{"formula": "kiddcreekite (Cu6SnWS8)", "xc": "GGA-PBEsol", "formation energy per atom [eV per atom]": -0.42}
{"formula": "TaMnCu6", "sg": "P4/mmm, No. 123", "case": "at the lattice parameters of TaMnNi6", "xc": "GGA-PBEsol", "⟨dNN⟩ [Å]": 2.494, "Cu-site bond length averaged over the 12 nearest neighbours [Å]": 2.526}
{"formula": "Sc4C3", "sg": "I-43d, No. 220", "case": "(001) biaxial strain, ε = +0.5%", "xc": "r²SCAN", "volume [Å3/atom]": 13.5}
{"formula": "AsS", "sg": "C2/c", "lab value": "formation enthalpy -134.7 kJ/mol for As4S4 (298.15 K, fluorine bomb calorimetry)", "xc": "mBEEF", "remark": "doubtful: it includes the strain energy of another functional's geometry", "formation energy per atom [eV per atom]": -0.16}
{"formula": "TiRuRhTl", "sg": "F-43m, No. 216", "xc": "PET-OMat-S (machine-learned potential)", "volume [Å3/atom]": 16.2}
{"formula": "U2NiZnSn2", "sg": "P-6m2, No. 187", "case": "(0001) biaxial strain, ε = +1%", "xc": "WC", "magnetic moment per atom [μ_B/atom]": 0.86}
{"formula": "HfSnSe2Te2", "sg": "Pm, No. 6", "case": "(001) biaxial strain, ε = -2%", "xc": "r2SCAN+D3(BJ)", "d_max from Se to its first coordination shell [Å]": 2.828, "lattice strain perpendicular to the (001) planes [%]": 1.510}
{"formula": "AgTlRuF6", "sg": "F-43m, No. 216", "xc": "GGA-PBEsol", "volume [Å3/atom]": 15.1}
{"formula": "Fe6PtPd", "sg": "C2/m, No. 12", "case": "C2/m configuration", "xc": "EAM (force field)", "G_VRH [GPa]": 42.84, "E_Hill [GPa]": 117.1, "highest zone-center phonon frequency of the computed cell [1/cm]": 259.2, "energy relative to the ordered P4/mmm structure [meV atom⁻¹]": -0.214, "Voigt-Reuss-Hill Poisson ratio ν_VRH": 0.367, "isotropic aggregate VP [km/s]": 4.359}
{"formula": "KVCl6", "sg": "F-43m", "case": "+2% uniaxial strain along [111]", "xc": "r²SCAN", "computed E_gap [eV]": 0.95}
{"formula": "C15H26O3S", "sg": "P1, No. 1", "case": "pressure: 1.5 GPa", "xc": "r2SCAN+D3(BJ)", "remark": "doubtful", "effective mass of electrons [m₀]": 3.37}
{"formula": "In4BaAs2", "sg": "R-3m, No. 166", "xc": "r2SCAN+rVV10", "remark": "doubtful: it includes the strain energy of another functional's geometry", "formation energy per atom [eV per atom]": -0.30}
{"formula": "Ga5PAs2Sb2", "sg": "I-4m2", "xc": "M11-L", "directionally averaged hole effective mass (harmonic mean) [m₀]": 0.114}
{"formula": "Fe7Re6", "sg": "R-3m, No. 166", "xc": "PET-OMat-S (machine-learned potential)", "lowest q = 0 optical phonon frequency ν_opt (minus sign if imaginary) [1/cm]": 91.72}
{"formula": "W3Pb", "sg": "Pm-3n, No. 223", "case": "(111) biaxial strain, ε = +1.5%", "xc": "HSE", "computed E_gap [eV]": 0.00}
{"formula": "TiNi2Si6", "sg": "P-3m1, No. 164", "case": "biaxially strained by -3% in the (0001) plane, cell otherwise fixed", "xc": "LDA", "computed E_gap [eV]": 0.00}
{"formula": "Hf2NbSi2Ge", "sg": "Cmmm, No. 65", "xc": "LDA", "remark": "doubtful", "electronic DOS in a window of about ±0.2 eV centered on the Fermi energy [states/eV per atom]": 0.498}
{"formula": "MgAl2SnO6", "sg": "P-3m1", "xc": "SCAN0", "computed E_gap [eV]": 2.68}
{"formula": "Mn3PtN", "sg": "P-4m2", "xc": "r²SCAN", "magnetic moment per atom [μ_B/atom]": 0.00}
{"formula": "Ta2Nb3Pt", "sg": "Cmmm, No. 65", "xc": "MACE-MPA-0 (machine-learned potential)", "remark": "without LO-TO splitting", "highest-frequency Γ mode without LO–TO splitting [1/cm]": 189}
{"formula": "C21H12OS2", "sg": "P2/c, No. 13", "xc": "BEEF-vdW", "computed E_gap [eV]": 1.04}
{"formula": "In4P2BiSb", "sg": "Pmm2, No. 25", "xc": "r²SCAN", "G_VRH [GPa]": 24.28, "E_Hill [GPa]": 62.86, "Voigt-Reuss-Hill Poisson ratio ν_VRH": 0.294, "isotropic aggregate VP [km/s]": 3.817, "S-wave velocity of the polycrystalline material [km/s]": 2.060, "Debye characteristic temperature from elastic data [K]": 218.2}
{"formula": "GaAlPAs", "sg": "P3m1", "case": "+3% biaxial strain in the (0001) plane", "xc": "BEEF-vdW", "volume [Å3/atom]": 23.5}
{"formula": "HgSnBi2", "sg": "Fm-3m, No. 225", "case": "at the lattice parameters of CdSnBi2", "xc": "HSE", "electronic DOS in a window of about ±0.2 eV centered on the Fermi energy [states/eV per atom]": 0.472, "mean Fermi velocity ⟨vF⟩ [10⁵ m/s]": 10.73}
{"formula": "Si8H19AlCl2N2", "sg": "P2_1, No. 4", "xc": "HSE06+D3", "remark": "doubtful", "directionally averaged hole effective mass (harmonic mean) [m₀]": 2.759}
{"formula": "CaPb2Te3", "sg": "I4/mmm, No. 139", "xc": "r²SCAN", "effective mass of electrons [m₀]": 0.17}
{"formula": "In4BNAs4", "sg": "R3m, No. 160", "xc": "PET-OMat-S (machine-learned potential)", "G_VRH [GPa]": 25.81, "E_Hill [GPa]": 67.91, "C11 [GPa]": 87.16, "C12 [GPa]": 42.65, "C13 [GPa]": 41.04, "C33 [GPa]": 138.0}
{"formula": "Cd3MgS2Te2", "sg": "Pmm2, No. 25", "case": "(100) biaxial strain, ε = -0.8%", "xc": "r²SCAN", "directionally averaged hole effective mass (harmonic mean) [m₀]": 0.341, "strain energy per atom [meV atom⁻¹]": 1.009, "average in-plane normal stress (+ tensile, − compressive) [GPa]": -0.587}
{"formula": "Ti4NbCu3", "sg": "P4/mmm, No. 123", "xc": "PBEsol+SOC", "magnetic moment per atom [μ_B/atom]": 0.26}
{"formula": "VMoSiC3", "sg": "P3m1", "xc": "LDA", "remark": "doubtful: it includes the strain energy of another functional's geometry", "formation energy per atom [eV per atom]": 0.24}
{"formula": "Y4AlBi5", "sg": "I4/m", "xc": "PET-OMAD-S (machine-learned potential)", "formation energy per atom [eV per atom]": -0.66}
{"formula": "Ba2CuO3", "sg": "Immm, No. 71", "xc": "GGA-PBEsol", "reflectance (589 nm) [%]": 16.62, "real refractive index (589 nm)": 2.266, "extinction coefficient at 589 nm": 0.451, "real refractive index (193 nm)": 2.195, "extinction coefficient at 193 nm": 0.702}